Computed values

ScN (scandium nitride) (P6₃/mmc, #194), biaxial ε∥ = +1.5%, (0001) plane; DFT (PBE); electron effective mass 0.37 m_e
ZrMo₂O₈ (zirconium molybdate), ultrathin sheet, in-plane strain: +1%, biaxial; DFT-LDA; electron effective mass 0.61 m_e
GaTaC₂ (gallium tantalum carbide) (P6₃mc, #186); RPBE; electron effective mass 0.43 m_e
GaAlO₃ (gallium aluminum oxide) (Cm, #8), uniaxially strained by +4.5% along [100]; DFT (PBE); electron effective mass 0.30 m_e
InAl₂N₃ (indium aluminum nitride) (Cc, #9), biaxial ε∥ = -0.75%, (010) plane; LAK; electron effective mass 0.28 m_e
CsLiTa₂O₆ (cesium lithium tantalum oxide) (Pmm2, #25); DFT (PBE); electron effective mass 0.64 m_e
BeBrCl (Ima2, #46), uniaxially strained by +1% along [001]; PBE+D3(BJ); electron effective mass 0.42 m_e
CaTi₂SnO₆ (calcium titanium tin oxide) (Fm3̄m, #225); DFT (PBEsol); electron effective mass 0.58 m_e
B1 sodium iodide, biaxial ε∥ = -1%, (111) plane; DFT (PBEsol); electron effective mass 0.26 m_e
SnO2 (P6222); r2SCAN meta-GGA; electron effective mass 0.37 m_e [observed: SnO2 (P42/mnm): electron mass = 0.3 m_e (density-of-states)]
CsCNS (Pnma, #62), biaxial ε∥ = +0.5%, (001) plane; PBE+D3(BJ); electron effective mass 0.89 m_e
Ba₂Bi₂O₅ (barium bismuth oxide) (P2₁/c, #14); DFT (PBE); electron effective mass 0.67 m_e
ordered In₁.₅Ga₀.₅O₃ (R3, #146), strained +1.5% in shear between [112̄0] and [0001]; DFT (PBE) (remark: doubtful: the differences between the cells may be largely numerical noise or rounding); electron effective mass 0.15 m_e
PbGeSSe (Pmc2₁, #26); GLLB-SC (remark: doubtful); electron effective mass 0.25 m_e
goethite (HFeO₂) (Pnma, #62), biaxial ε∥ = +2%, (010) plane; DFT (PBE); electron effective mass 2.40 m_e
rock-salt sodium bromide; GLLB-SC; electron effective mass 0.37 m_e
zinc-blende cadmium selenide, biaxial ε∥ = +1%, (001) plane; DFT (PBE); electron effective mass 0.05 m_e [observed: CdSe (F-43m): electron mass = 0.119 m_e (film, doped, 10.5 nm, 4.2 K, cyclotron resonance)]
LaLuAl₂O₆ (lanthanum lutetium aluminum oxide) (I4̄2m, #121); DFT (PBE); electron effective mass 0.64 m_e
YSc₂InN₄ (yttrium scandium indium nitride) (I4̄m2, #119); DFT (PBEsol); electron effective mass 0.28 m_e
ordered Hf₀.₇₅Zr₀.₂₅O₂ (Amm2, #38), uniaxially strained by -1.6% along [100]; DFT (PBEsol) (remark: doubtful); electron effective mass 0.83 m_e
CSi₃O₈ (P3m1, #156); RPBE; electron effective mass 0.75 m_e
Bi₂Li₂SO₃ (Imm2, #44); PBE+D3(BJ); electron effective mass 1.16 m_e
alpha-cadmium indium selenide, biaxial ε∥ = -0.5%, (001) plane; DFT-LDA; electron effective mass 0.11 m_e [observed: unstrained CdIn2Se4 (α, P-42m): electron mass = 0.15 m_e (300 K, thermoelectric power)]
ordered AlP₀.₂₅As₀.₇₅ (Amm2, #38); mBJ; electron effective mass 0.34 m_e
Sn2GeSi3N8 (Pm), -2% biaxial strain in the (010) plane; DFT (PBE); electron effective mass 0.33 m_e
Li2TaNbO6 (R-3); r2SCAN meta-GGA; electron effective mass 0.65 m_e
GeO₂ (germania) (C222₁, #20); r2SCAN meta-GGA; electron effective mass 0.48 m_e
PbSi₃C₄ (P4̄3m, #215); DFT (PBEsol); electron effective mass 0.55 m_e
LaScY₂O₆ (lanthanum scandium yttrium oxide) (R3, #146); r2SCAN+rVV10; electron effective mass 0.74 m_e
TaVO₅ (tantalum vanadium oxide) (Pm, #6); DFT (PBEsol) (remark: doubtful); electron effective mass 1.05 m_e
Mn₃Nb₃Li₄Te₂O₁₆ (Cm, #8), uniaxially strained by +1.2% along [010]; DFT (PBE) (remark: not the ground state); electron effective mass 2.12 m_e
LiBiO₃ (lithium bismuthate) (R3̄, #148); DFT (PBE); electron effective mass 0.36 m_e